Within r2SCAN, ZrNbCN [P3m1] is found to have a resistivity times mean free path, ρλ (in the basal plane) of 35.37 10⁻¹⁶ Ω m² and a resistivity times mean free path, ρλ (along c) of 17.37 10⁻¹⁶ Ω m². TaSiC2 [P-4m2] was studied in r2SCAN (remark: doubtful: it includes the strain energy of another functional's geometry), where its formation energy equals -0.06 eV/atom. Within PBEsol, the magnesium mercury selenide MgHgSe2 [P3m1] (remark: doubtful: the gap is so narrow that the bands may be inverted) is found to have a hole mass (harmonic mean over directions) of 0.116 m_e. Within HSE03, TiPdGe [F-43m] is found to have a calculated band gap of 0.85 eV. Within GW (G0W0@PBE), rock-salt cesium fluoride [Fm-3m] (at 4 GPa) is found to have a calculated band gap of 8.30 eV. When CsF (Fm-3m) at ambient pressure is measured, the band gap is 9.9 eV. Within PBEsol, rock-salt lead(II) selenide (uniaxially strained by -3% along [001], zero transverse strain) is found to have a mean distance to the nearest neighbour of 2.960 Å, a shortest distance from Pb to its first shell of neighbours of 2.960 Å and a longest distance from Pb to its first shell of neighbours of 3.052 Å. hcp cadmium metal [P6_3/mmc] (at 4 GPa) was studied in PBE+D4, where its volume equals 20.1 Å³/atom. As measured, Cd (P63/mmc) at ambient pressure has a volume of 21.59 Å³/atom (diffraction). Within PBEsol, ruthenium diselenide [Pa-3] is found to have a volume of 17.3 Å³/atom. As measured, it has a volume of 17.41 Å³/atom (diffraction).